Task: estimate the r²SCAN result for a (110)-oriented Cu4Pt surface (I4/m).
Answer: electron work function 4.41 eV

Q: What does r²SCAN give for a (114)-oriented AuAgPd surface (I4_1/amd)?
A: The electron work function is 4.86 eV.

Q: What does r²SCAN+rVV10 give for a (061)-oriented IrBa2Cs surface (Cmcm)?
A: The electron work function is 2.09 eV.

Q: What does GGA-PBEsol give for a (010)-oriented SnWTaHf surface (Cmcm)?
A: The electron work function is 3.86 eV.

Task: estimate the r²SCAN result for a (010)-oriented C49 TiSi2 surface.
Answer: electron work function 4.18 eV
Measurements on TiSi2 (Fddd) find a work function of 3.95 eV.

Task: estimate the r²SCAN result for a (10-10)-oriented In3CuRu2Zr3 surface (P-62m).
Answer: electron work function 4.06 eV

Task: estimate the r²SCAN result for a (10-14)-oriented MoTiC2 surface (R-3m).
Answer: electron work function 3.88 eV

Task: estimate the r²SCAN result for a (0001)-oriented IrKO2 surface (R-3m).
Answer: electron work function 2.00 eV

Task: estimate the r²SCAN+rVV10 result for the (0001) surface of U2Mo (P6/mmm).
Answer: electron work function 4.03 eV

Task: estimate the r²SCAN result for a (0001)-oriented InScO surface (R-3m).
Answer: electron work function 2.96 eV

Task: estimate the r²SCAN result for a (10-10)-oriented kagome SnFe surface.
Answer: electron work function 4.32 eV
When SnFe (hexagonal kagome (alternating Fe3Sn and Sn2 layers), P6/mmm) is measured, the work function is 4.1 eV (film, (0001) face, secondary electron cut-off photoemission).

Task: estimate the r²SCAN result for the (10-10) surface of Ag2PdO3 (P63cm).
Answer: electron work function 5.34 eV

Task: estimate the r²SCAN result for the (100) surface of CoNiGe4 (P4/mmm) (no spin).
Answer: electron work function 4.74 eV

Task: estimate the r²SCAN result for a (110)-oriented AlCu7 surface (Fm-3m).
Answer: electron work function 4.46 eV

Q: What does r²SCAN+rVV10 give for a (11-21)-oriented Au2Ta surface (P6/mmm)?
A: The electron work function is 4.40 eV.

Task: estimate the r²SCAN+rVV10 result for a (01-18)-oriented IrBiSe2 surface (R-3m).
Answer: electron work function 4.88 eV

Q: What does GGA-PBEsol give for a (010)-oriented BeNiSi surface (Pnma) (no spin)?
A: The electron work function is 4.78 eV.

Q: What does r²SCAN give for a (320)-oriented RuMgN2 surface (Pna2_1)?
A: The electron work function is 3.99 eV.

Task: estimate the r²SCAN result for the (10-2) surface of NiPt3Si4 (P21/m) (no spin).
Answer: electron work function 4.98 eV

Task: estimate the r²SCAN+rVV10 result for a (011)-oriented AlPtSc surface (Cmcm).
Answer: electron work function 3.96 eV

Task: estimate the r²SCAN result for the (010) surface of VMn2Co3Ge3 (Pnma).
Answer: electron work function 4.68 eV

Task: estimate the r²SCAN result for a (0001)-oriented Ge3Se2 surface (P-3m1).
Answer: electron work function 4.76 eV

Q: What does r²SCAN give for a (210)-oriented Mg3GeN surface (Pm-3m)?
A: The electron work function is 3.92 eV.

Task: estimate the r²SCAN result for a (110)-oriented AlZn6Cu6 surface (I4/mmm).
Answer: electron work function 4.72 eV